Computed values

In experiments on unstrained MnNi (Pm-3m), the volume is 13.23 Å³/atom (diffraction). According to DFT (r2SCAN), B2 MnNi in Pm3̄m, No. 221 ((110) in-plane biaxial strain of +2.4%) (remark: not the ground state) has a mean atomic volume of 13 Å³/atom.

According to mBJ, alpha-Sr₃P₂O₈ in R3̄m, No. 166 ((0001) in-plane biaxial strain of +0.8%) has a CBM effective mass of 2.16 mₑ.